Computed values

compound & symmetry & theory & remark & volume [Å³ per atom] & experiment \\
\hline
YbO & Fm-3m & PBE & doubtful & 14.0 & volume 14.35 Å³/atom (diffraction) \\
MoP$_2$ (molybdenum diphosphide) & Cmc2$_1$, orthorhombic & PBEsol & - & 14.4 & - \\
Hf$_2$AlRu$_3$ intermetallic & P$\bar{3}$m1, trigonal & PBEsol & - & 15.4 & - \\
AsNRu & Pmn2$_1$, orthorhombic & PBEsol & - & 12.3 & - \\
SnGe3 & R3m & PBE & - & 27.0 & - \\
sodium lithium sulfide (NaLiS$_2$) & P3m1, trigonal & PBE & - & 19.8 & - \\
CdHg$_3$SeTe$_3$ & Cm, monoclinic & Stillinger-Weber (force field) & - & 32.2 & - \\
AsPS$_3$Y$_4$ & P$\bar{6}$m2, hexagonal & LDA & - & 23.5 & - \\
tetragonal strontium titanate & - & SCAN & - & 11.9 & volume 11.84 Å³/atom (diffraction) \\
Sc2InN3 & Immm & r²SCAN & - & 11.8 & - \\
Cu2Sb-type manganese aluminum germanide & P4/nmm, tetragonal & SevenNet-0 (machine-learned potential) & - & 15.1 & volume 15.15 Å³/atom (diffraction) \\
potassium lithium tantalum oxide (KLiTa$_2$O$_6$) & R3, rhombohedral & SevenNet-0 (machine-learned potential) & - & 12.8 & - \\
CsNaSe & F-43m & PET-OMAD-S (machine-learned potential) & - & 38.7 & CsNaSe (P4/nmm): volume 33.56 Å³/atom (diffraction) \\
SnCSi22 & Amm2 & r²SCAN & - & 19.6 & - \\
ruthenium germanide (RuGe) & Pm$\bar{3}$m, cubic & PBEsol & - & 13.5 & - \\
GaAl5P6 & C2/m & PBE & - & 16.4 & - \\
Al$_4$AsPS$_3$ & P$\bar{6}$m2, hexagonal & PBE & - & 19.7 & - \\
gallium aluminum arsenide (Ga$_2$AlAs$_3$) & P3m1, trigonal & PBEsol & - & 23.0 & - \\
antifluorite potassium selenide & - & PBE & - & 38.4 & volume 37.69 Å³/atom (diffraction) \\
GdNi$_5$ intermetallic & P6/mmm, hexagonal & PBEsol & - & 13.1 & volume 13.79 Å³/atom (diffraction) \\
magnesium cadmium oxide (Mg$_4$CdO$_5$) & Immm, orthorhombic & PBEsol & - & 10.2 & - \\
GeSi$_7$ & P$\bar{4}$3m, cubic & r²SCAN & - & 20.4 & - \\
As$_4$In$_5$P & R3m, rhombohedral & SevenNet-l3i5 (machine-learned potential) & - & 29.0 & - \\
ilmenite-type lithium tantalate & - & PET-OMAD-S (machine-learned potential) & - & 11.1 & LiTaO3 (R3c): volume 10.57 Å³/atom (293 K, diffraction) \\
Na3AsSe4 & P-421c & PBEsol & - & 24.2 & - \\
AlB$_4$SiTa$_6$ & C2/m, monoclinic & PET-MAD-S 1.6 (machine-learned potential) & - & 13.8 & - \\
Co$_2$Cu intermetallic & P2/m, monoclinic & PBEsol & - & 10.7 & - \\
SSeSn$_3$Te & P3m1, trigonal & MACE-MPA-0 (machine-learned potential) & - & 28.4 & - \\
Al$_2$BGaNP$_3$ & Amm2, orthorhombic & PBEsol & - & 15.5 & - \\
C$_{10}$HfSi$_8$Ti & Cm, monoclinic & MACE-MPA-0 (machine-learned potential) & - & 11.3 & - \\
NaLaTi$_2$O$_6$ (sodium lanthanum titanate) & P4/mmm, tetragonal & PBEsol & - & 11.5 & - \\
zinc-blende SiGe & F-43m & PBE & - & 21.9 & - \\